| Formula | Space group | System | Functional | Remark | Cell volume per atom [Å^3/atom] | observed |
|---|---|---|---|---|---|---|
| rhombohedral InB4P5 | R3m | - | PBEsol | - | 13.7 | - |
| orthorhombic Ga4PAsSb2 | Amm2 | - | SevenNet-0 (machine-learned potential) | - | 25.8 | - |
| orthorhombic AlCu | Cmcm | - | EAM (force field) | doubtful: it relaxed to a cell whose proportions differ from the given one's by over 8% | 12.7 | AlCu (C2/m): volume 14.03 Å³/atom (diffraction) |
| trigonal Ga2Mg2S2Se3 | P-3m1 | - | optPBE-vdW | - | 23.1 | - |
| Mg2Cu | P4/mmm | - | vdW-DF2 | - | 21.1 | Mg2Cu (Fddd): volume 18.22 Å³/atom (diffraction) |
| orthorhombic GaY3O6 | Cmc21 | - | r2SCAN | - | 13.3 | - |
| rhombohedral GeSn8C | R3m | - | GFN1-xTB (tight binding) | - | 28.1 | - |
| rhombohedral In2Cu2Mg3 | R-3m | - | MACE-MPA-0 (machine-learned potential) | - | 19.6 | - |
| orthorhombic zinc aluminate (ZnAl2O4) | Cmcm | - | r2SCAN | - | 8.6 | ZnAl2O4 (Fd-3m): volume 9.46 Å³/atom (diffraction) |
| orthorhombic Ga2GeO5 | Pnnm | P = 10 GPa | r2SCAN | - | 11.6 | - |
| cubic ZnPd2Ag | Fm-3m | input cell with Fm-3m symmetry | r2SCAN | - | 15.1 | - |
| orthorhombic CdZn5SiO8 | Immm | - | MACE-MPA-0 (machine-learned potential) | - | 11.0 | - |